Calculated properties

With HSE06+D3(BJ), we obtain for AlTe (Fm-3m) a calculated VBM–CBM gap of 0.0 eV.
Calculations on CsKCaH4 (I4mm) with ωB97X yield a calculated VBM–CBM gap of 9.1 eV.
With r2SCAN+SOC, we obtain for Nb10GaGe (C2/m) a calculated VBM–CBM gap of 0.0 eV.
Calculations on YAsO2S (P3m1) with DFT-LDA yield a calculated VBM–CBM gap of 2.0 eV.
Calculations on AgBiOSe (P4/nmm) (+1.5% biaxial strain in the (110) plane) with rMGGAC yield a calculated VBM–CBM gap of 1.0 eV. Experimentally, unstrained AgBiOSe (P4/nmm) has a band gap of 0.96 eV (powder, optical characterization).
Calculations on ordered Hf0.2Ti0.8S2 (C2/m) ((001) in-plane biaxial strain of +0.8%) with PBEsol0 yield a calculated VBM–CBM gap of 1.4 eV.
Calculations on OsPdBi (F-43m) with hybrid DFT (HSE06) yield a calculated VBM–CBM gap of 0.0 eV.
Calculations on CsK2Br3 (Immm) (pressurized to 4 GPa) with LDA (VWN) yield a calculated VBM–CBM gap of 4.3 eV.
Calculations on Rb2PBr5 (I4mm) with rMGGAC yield a calculated VBM–CBM gap of 3.0 eV.
Calculations on ordered Ga0.125Al0.875N (Cmmm) (+2% biaxial strain parallel to (001), zero out-of-plane strain) with MS-PBEl yield a calculated VBM–CBM gap of 3.5 eV.
With SCAN, we obtain for Pb6S5Te (C2/m) a calculated VBM–CBM gap of 0.7 eV.
Calculations on Ru4Al3Ge (Im-3m) with DFT (r2SCAN) yield a calculated VBM–CBM gap of 0.0 eV.
Calculations on ordered GaP0.2Sb0.8 (Imm2) (lattice parameters set to In5PSb4 values) with Hartree-Fock yield a calculated VBM–CBM gap of 4.2 eV.
Calculations on Rb2MnCl5Br (I4mm) with evGW@r2SCAN yield a calculated VBM–CBM gap of 4.0 eV.
Calculations on CaLa2Ga3 (P4/mmm) with HISS yield a calculated VBM–CBM gap of 0.0 eV.
With SCAN, we obtain for ordered SbSi0.75Ge0.25S (I-42m) a calculated VBM–CBM gap of 0.0 eV.
Calculations on ordered Cd0.5Zn0.5Ga3 (P4/mmm) with hybrid DFT (HSE06) yield a calculated VBM–CBM gap of 0.0 eV.
With HSE06+D3(BJ), we obtain for NbSnS4 (C2/m) a calculated VBM–CBM gap of 0.0 eV.
With DD-r2SCANH, we obtain for MgC2 (P42/mnm) a calculated VBM–CBM gap of 4.7 eV.
Calculations on ZnTe (P6422) (under uniaxial strain of +0.75% in the [0001] direction) with TASK yield a calculated VBM–CBM gap of 1.6 eV. As measured, unstrained ZnTe (F-43m) has a band gap of 2.26 eV.
With M06, we obtain for CuBiZrS4 (Imma) a calculated VBM–CBM gap of 1.7 eV.
With DFT (PBEsol), we obtain for ordered Mg0.75Hg0.25S (P-43m) (under uniaxial strain of -0.75% in the [001] direction) a calculated VBM–CBM gap of 1.9 eV.
With HISS, we obtain for W3Ge5As (C2) a calculated VBM–CBM gap of 0.0 eV.
With QSGW, we obtain for half-Heusler TaRhSn a calculated VBM–CBM gap of 1.6 eV.
With DFT-LDA, we obtain for AuSnSb2 (Cmmm) (pressurized to 2 GPa) a calculated VBM–CBM gap of 0.0 eV.
Calculations on GeBiO2I (I4mm) with AM05 yield a calculated VBM–CBM gap of 1.7 eV.
With optB88-vdW, we obtain for BiPSe3 (R3m) (pressurized to 3 GPa) (remark: doubtful: the k-points may have missed a band edge, or a crossing of bands) a calculated VBM–CBM gap of 0.4 eV.
Calculations on Cs2NaInBr6 (Fm-3m) with DFT (PBEsol) yield a calculated VBM–CBM gap of 1.9 eV.
With DFT (PBEsol), we obtain for ZnInAsSe (R3m) (remark: doubtful: the gap is so narrow that the bands may be crossed or inverted) a calculated VBM–CBM gap of 0.1 eV.
Calculations on LaCoPoO6 (P312) ((0001) in-plane biaxial strain of +1.5%) with hybrid DFT (HSE06) yield a calculated VBM–CBM gap of 2.7 eV.
With DFT (PBEsol), we obtain for Mg5InAl (P4/mmm) a calculated VBM–CBM gap of 0.0 eV.
Calculations on CuAu-ordered CuInSe2 with hybrid DFT (HSE06) yield a calculated VBM–CBM gap of 0.7 eV. Experiment gives CuInSe2 (I-42d) a band gap of 0.92 eV (powder, diffuse reflectance).